DFT results

Crystal; Space group; Method; V/N [Å³ per atom]; experimental value
La2TaNbO8; C2, No. 5; r²SCAN; 13.8; -
zirconia; P42/nmc, No. 137; BLYP; 12.0; volume 11.16 Å³/atom (diffraction)